Q: What does PET-OMAD-S (machine-learned potential) give for ZnS (P3m1) (-2% biaxial strain in the (10-10) plane)?
A: The average volume per atom is 19 Å3/atom.
Experiment gives unstrained ZnS (8-layer polytype, P63mc) a volume of 19.71 Å³/atom (diffraction).